Simulation summary

When ordered CdSb0.5As0.5 [P2_1/c, #14] is calculated with r²SCAN+rVV10, the V/N is 26.2 Å3/atom.
We ran hybrid DFT (HSE06) on cubic potassium tantalum oxide (temperature: 300) and found that its highest principal lattice thermal conductivity at room temperature from the Peierls–Boltzmann equation with the HSE06 hybrid functional is 6.43 W/m·K, its average lattice thermal conductivity without isotope scattering at room temperature from the Boltzmann transport equation using HSE06 is 6.46 W/m·K, its Γ_4ph/Γ_total of heat-carrying modes (300 K, BTE, HSE06) is 30.8 %, its phonon MFP at 50% of cumulative κL at room temperature from the HSE06 Boltzmann transport equation is 3.3 nm, its κ_lat (a axis, 300 K, HSE06 BTE) is 6.43 W/m·K and its lattice thermal conductivity along the b axis at room temperature from the Boltzmann transport equation with HSE06 is 6.43 W/m·K. In the lab, it shows a thermal conductivity of 13.1 W/(m K) (300 K).
We ran DFT (PBEsol) on a (111)-oriented surface of Ge1 Mo2 Tc1 [P4_2/mmc, #131] and found that its surface energy per unit area is 2.67 J m-2.
We ran DFT (r2SCAN) on Ti4Nb3Al [Im-3m] and found that its largest local moment is 0.78 Bohr magnetons, its magnetization is 0.00 T, its absolute spin polarisation at the Fermi level is 0.00 % and its FM stabilisation energy against the most favourable competing order is -19 meV per magnetic atom.
We ran DFT (r2SCAN) on Au1 Co3 Fe8 [P4/nmm, #129] and found that its theoretical density is 9.41 g/cm3, its ΔE vs. competing phases is 20 meV per atom, its energy of cohesion is 4.69 eV/atom and its density of states at the Fermi level is 0.41 per eV per atom.
We ran DFT (r2SCAN) on N3 Re1 Zn1 [R3c, #161] and found that its bulk modulus B is 174 GPa.
When Cu1 Ti3 [P4/mmm, #123] is calculated with DFT (r2SCAN), the theoretical density is 5.37 g/cm3, the energy of cohesion is 4.47 eV/atom and the density of states at the Fermi level is 0.601 per eV per atom.
When Cu8 Ge4 Li1 Mg8 Sn4 [F-43m, #216] is calculated with r²SCAN+rVV10, the formation energy per atom is -0.18 eV/atom.